Computed values

[r2SCAN+U] triclinic CuWO4: Cu spin magnetic moment ms = 0.73 Bohr magnetons [experiment: ordered moment 0.67 μB (triclinic cuproscheelite, for Cu)]
[optB86b-vdW] Tl2Ba2CaCu2O8 (I4/mmm): Cu spin magnetic moment ms = 0.00 Bohr magnetons